BaCdPt2Al in I-4m2 by HSE06 hybrid DFT -> density of states within about 0.2 eV of the Fermi level 0.379 states/eV per atom
MgCd5S2Te4 in P3m1, at 6 GPa by GGA-PBEsol -> volume 27.5 Å³/atom
zinc-blende MgSe in F-43m, +0.75% biaxial strain in the (111) plane by HSE06 hybrid DFT -> volume 26.5 Å³/atom
InGa5AlP7 in R3m by HSE06 hybrid DFT -> formation energy -0.51 eV/atom
Rb2ScO6Cl in Fm-3m by optB88-vdW -> density of states within about 0.2 eV of the Fermi level 0.843 states/eV per atom
Cd5Se3Te2 in R3m, +0.75% uniaxial strain along [0001] by r2SCAN meta-GGA -> lowest optical phonon at the zone centre (negative if imaginary) 21.36 cm⁻¹
LaLuSe3 in Pnma by GGA-PBEsol -> formation energy -1.92 eV/atom
indium tin sulfide (In₂SnS) in I4̄2d, no. 122 by GGA-PBEsol -> lowest optical phonon at the zone centre (negative if imaginary) 36.73 cm⁻¹
intermetallic ZrRuNiGa in F4̄3m, no. 216 by HSE06 hybrid DFT -> calculated band gap 0.00 eV
rubidium chromium sulfide (RbCrS₂) in R3m, no. 160, -2% biaxial strain parallel to (101̄0) by HSE06 hybrid DFT -> volume 21.0 Å³/atom
rubidium potassium cadmium telluride (RbKCdTe₂) in I4̄m2, no. 119 by r2SCAN+D4 -> mean electron effective mass 0.17 m_e
intermetallic AgPdAl₂ in Fm3̄m, no. 225 by AM05 (remark: doubtful) -> mean Fermi velocity 12.65 10⁵ m/s
W₃Te₅S in Cm, no. 8 by PBE0-1/3 -> calculated band gap 2.29 eV
Sn₂GeSi₅ in Pm, no. 6 by PET-MAD-S 1.6 (machine-learned potential) -> elastic Debye temperature 362.5 K
GaAl₂BAs₄ in Amm2, no. 38 by GGA-PBEsol -> bulk modulus 80 GPa
Ti₂AlSiGe in Imm2, no. 44 by optPBE-vdW -> formation energy -0.45 eV/atom
Au2InAl3 in P-4m2 by GGA-PBEsol -> lowest optical phonon at the zone centre (negative if imaginary) 69.65 cm⁻¹, resistivity from phonons at 300 K (in the basal plane) 6.504 μΩ cm, resistivity from phonons at 300 K (along c) 7.336 μΩ cm, electron-phonon coupling constant λ 0.347, electrons' mean free path at 300 K 17.59 nm
lithium potassium mercury telluride (LiKHgTe) in F4̄3m, no. 216 by GGA-PBEsol -> hole mass (harmonic mean over directions) 0.361 m_e
cesium rubidium palladium hydride (CsRbPdH₄) in P4̄n2, no. 118 by MACE-MPA-0 (machine-learned potential) -> bulk modulus 16 GPa
Ba2SnMnO6 in Fm-3m by PBEsol+DMFT (remark: not the ground state) -> largest lasting moment of a d shell in the paramagnet 3.010 μB, largest instantaneous moment of a d shell 3.205 μB
delafossite copper aluminum oxide in R3̄m, no. 166, biaxially strained by -3% in the (112̄0) plane, cell otherwise fixed by PET-MAD-S 1.6 (machine-learned potential) -> energy relative to the unstrained cell 31.57 meV/atom, mean in-plane stress, positive in tension -18.42 GPa
intermetallic TiAg in Pmma, no. 51 by r2SCAN meta-GGA -> volume 17.2 Å³/atom; vs measured: TiAg (P4/mmm): volume 17.17 Å³/atom (diffraction)
B27 titanium monosilicide, +1.12% [100]/[010] shear strain by GGA-PBEsol -> lowest optical phonon at the zone centre (negative if imaginary) 170.9 cm⁻¹
double perovskite Ba₂ErSbO₆ by r2SCAN meta-GGA -> formation energy -2.94 eV/atom